Computed values

## NaCu2VSe4 (No. 111)
PBEsol results
atomic volume: 26.7 A^3/atom

## ZnWO4 (Pnc2)
HSE06 results
atomic volume: 11.2 A^3/atom
experiment: ZnWO4 (P2/c): volume 11.07 Å³/atom (293 K, diffraction)